Computed values

When 4H-SiC (-0.5% (10-10) biaxial strain) is calculated with GGA-PBEsol, the volume per atom is 10 Å³ per atom. In experiments on unstrained SiC (R3m), the volume is 10.35 Å³/atom (diffraction).

When RaAlInTe4 in I222 (-2.4% uniaxial strain along [100]) is calculated with HSE, the calculated VBM–CBM gap is 1.8 eV.

When CaRh2Zn2B in P4/mmm is calculated with GGA-PBEsol, the ΔH_f is -0.5 eV/atom.

When Ti2VAu in P42/mmc is calculated with GGA-PBEsol, the lowest Γ-point phonon frequency excluding acoustic modes (imaginary reported as negative) is 100.1 cm-1.